m-HfO2 (applied [100]–[010] shear of +4.5%) was studied in HISS+SOC, where its computed smallest valence-to-conduction band gap at the same k-point equals 6.592 eV. Experiment gives unstrained HfO2 (monoclinic, P21/c) a smallest direct gap of 5.61 eV (powder, 300 K, diffuse reflectance). Within TPSS, tetragonal CuInSiSe4 (I-4) is found to have a V/N of 26 Å³ per atom. Within r²SCAN+rVV10, orthorhombic Al3B2P5 (Imm2) is found to have a V/N of 17 Å³ per atom. Ti2RhPdGa2 (P-6m2) was studied in PBEsol, where its C33 equals 269.1 GPa, its C44 equals 28.61 GPa, its direction-averaged ω_p equals 4.272 eV, its basal-plane Drude plasma energy ħω_p equals 3.653 eV, its intraband plasma energy for polarisation parallel to the c axis equals 5.296 eV and its product of resistivity and electron mean free path, averaged over directions equals 12.80 10⁻¹⁶ Ω m². Within r2SCAN, rhombohedral ordered In0.5Ga0.5P (R3m) (remark: without LO-TO splitting) is found to have a highest phonon wavenumber at q = 0 (without LO–TO splitting) of 372 cm^-1. When In0.5Ga0.5P (alloy, F-43m) is measured, the highest zone-centre phonon is 372 cm⁻¹ (infrared transmission). Ca2Al3GaTe8 (Pm) was studied in r2SCAN, where its m_e* equals 0.32 m0. Within HSE06, tetragonal Cs2HgS2 (I4/mmm) is found to have a formation energy of -1.0 eV atom⁻¹. hexagonal Na2LiP (P63/mmc) was studied in HSE06, where its computed band gap equals 1.5 eV.